formula  symmetry  case  experiment  functional  remark  result
wurtzite zinc sulphide  P6₃mc  ε_biax = +1% in the (10-10) plane  unstrained ZnS (P63mc): volume = 19.81 Å³/atom (diffraction)  PET-OMAD-S (machine-learned potential)  -  volume 19.5 Å³/atom
Mg₂Pb₃S₅  R-3m  -1% [1-100] uniaxial strain  -  DFT-PBEsol  without LO-TO splitting  top optical phonon 319 cm-1
LiZrRhSi  F-43m  -  -  DFT-r2SCAN  -  density 6.513 g/cm³; mean distance to the nearest neighbour 2.667 Å; lattice constant a 6.160 Å; mean distance from the Si site to its 8 nearest neighbours 2.667 Å
Pd2MgCu3  P4/mmm  on the lattice of Pd2AgCu3  -  DFT-PBEsol  -  lowest optical phonon at the zone centre (negative if imaginary) 104.3 cm⁻¹